Computed values

We ran PBEsol on B4P3As [P3m1, trigonal] and found that its calculated lowest direct band-gap energy E_dir is 2.479 eV.

When Sr2ZnPAs [Cmc21] is calculated with r2SCAN, the calculated lowest direct band-gap energy E_dir is 0.887 eV.

When C3H3IN2O3 [P21/m] (at 4.5 GPa) is calculated with r2SCANh, the calculated lowest direct band-gap energy E_dir is 3.127 eV.

When Al6Si5 (aluminum silicide) [R-3c, rhombohedral] is calculated with r2SCAN, the calculated lowest direct band-gap energy E_dir is 1.094 eV.

We ran ωB97X on Ag4CdHgBr8 (silver cadmium mercury bromide) [Amm2, orthorhombic] and found that its calculated lowest direct band-gap energy E_dir is 6.914 eV and its median optical transition energy E_med is 13.40 eV.

When CS2 [P42/mnm] is calculated with HSE06, the calculated lowest direct band-gap energy E_dir is 3.777 eV.

When δ-VPO5 (-1% uniaxial deformation along [001]) is calculated with WC, the calculated lowest direct band-gap energy E_dir is 1.871 eV.

As measured, unstrained WO3 (P21/c) has a smallest direct gap of 3.5 eV (direct optical gap, photoelectrochemical). When beta-WO3 [Pbcn, orthorhombic] (+3.6% uniaxial deformation along [001]) is calculated with PBEsol, the calculated lowest direct band-gap energy E_dir is 1.347 eV.

We ran HSE06+D3(BJ) on C22H19NOSe [P1, triclinic] (at 2 GPa) (remark: doubtful: the cell isn't fully relaxed) and found that its calculated lowest direct band-gap energy E_dir is 3.063 eV.

When CaMgSn2O6 (calcium magnesium tin oxide) [Pmn21, orthorhombic] is calculated with BLYP, the calculated lowest direct band-gap energy E_dir is 2.375 eV.

When Ga6NP3As2 [Pm, monoclinic] is calculated with LAK (remark: doubtful: the gap is so narrow that the bands may be crossed or inverted), the calculated lowest direct band-gap energy E_dir is 0.117 eV.

When K2TaNbO6 (potassium tantalum niobium oxide) [Fm-3m, cubic] is calculated with GW (G0W0 from r2SCAN), the calculated lowest direct band-gap energy E_dir is 2.989 eV.

When Fr2AsOF5 [I4mm, tetragonal] (at 3 GPa) is calculated with HSE06, the calculated lowest direct band-gap energy E_dir is 5.377 eV and the hole effective mass (harmonic mean over directions) is 1.915 m_e.

We ran TPSSh on In4Ga2P3As3 [P-4m2, tetragonal] and found that its calculated lowest direct band-gap energy E_dir is 0.880 eV.

When Pb2SnCdTe4 [R-3m] is calculated with HSE06, the calculated lowest direct band-gap energy E_dir is 0.935 eV.

We ran HSE06 on CdZn2HgTe4 (cadmium zinc mercury telluride) [I-4, tetragonal] and found that its calculated lowest direct band-gap energy E_dir is 1.330 eV and its hole effective mass (harmonic mean over directions) is 0.189 m_e.

We ran HSE06 on PbHfSiO5 [C2/c] (-0.75% biaxial strain in the (100) plane) and found that its calculated lowest direct band-gap energy E_dir is 4.878 eV and its hole effective mass (harmonic mean over directions) is 1.070 m_e.

We ran HSE06 on SnPb3O6 (tin lead oxide) [R3, rhombohedral] and found that its calculated lowest direct band-gap energy E_dir is 3.203 eV and its hole effective mass (harmonic mean over directions) is 1.121 m_e.

When C12Cl8N4S2 [C2/m, monoclinic] is calculated with r2SCAN+D3(BJ), the calculated lowest direct band-gap energy E_dir is 0.193 eV.

When Sr2LuSbO6 [C2/m, monoclinic] is calculated with HSEsol, the calculated lowest direct band-gap energy E_dir is 5.442 eV.

When CuNiSbS3 [P212121, orthorhombic] is calculated with r2SCAN, the calculated lowest direct band-gap energy E_dir is 0.476 eV.

We ran HLE16 on LaY5Sc2O12 (lanthanum yttrium scandium oxide) [P1, triclinic] (at 9 GPa) (remark: doubtful) and found that its calculated lowest direct band-gap energy E_dir is 3.032 eV.

When Ga3Al2P4Sb [Imm2, orthorhombic] (+4.5% (001) biaxial strain, out-of-plane dimension fixed) is calculated with GW (G0W0 from r2SCAN), the calculated lowest direct band-gap energy E_dir is 1.512 eV.

Measurements on HgS (red HgS, P3121) find a band gap of 2.1 eV. When HgS (mercury sulfide) [P42/mnm, tetragonal] is calculated with HSE06, the calculated lowest direct band-gap energy E_dir is 0.531 eV.

When ScPS2Se2 [P1, triclinic] is calculated with DD-r2SCANH, the calculated lowest direct band-gap energy E_dir is 2.047 eV.

When Na2Pt3O4 (sodium platinum oxide) [Immm, orthorhombic] is calculated with HSE06, the calculated lowest direct band-gap energy E_dir is 1.846 eV.

We ran HSE06 on Ag4Zn2SnSiO8 [P1] and found that its calculated lowest direct band-gap energy E_dir is 1.700 eV.

We ran rSCAN on Li2SnF6 (lithium tin fluoride) [P-31m, trigonal] and found that its calculated lowest direct band-gap energy E_dir is 6.313 eV.

When Ca3SiO (Pnma) at ambient pressure is measured, the band gap is 0.87 eV (powder, diffuse reflectance). When orthorhombic inverse perovskite Ca3SiO [Pnma, orthorhombic] (at 4.5 GPa) is calculated with LC-ωPBE, the calculated lowest direct band-gap energy E_dir is 4.482 eV.

We ran LDA on CsBiSSe [R3m, rhombohedral] (+1.6% (0001) biaxial strain) and found that its calculated lowest direct band-gap energy E_dir is 1.352 eV.

We ran PBEsol+U on Co2BiAsS2 [P21] (on the lattice of Ir2BiAsS2) and found that its calculated lowest direct band-gap energy E_dir is 0.827 eV.

When GeSn2S3Se3 [R3, rhombohedral] (cell parameters taken from HfSn2S3Se3) is calculated with HSE06, the calculated lowest direct band-gap energy E_dir is 1.641 eV.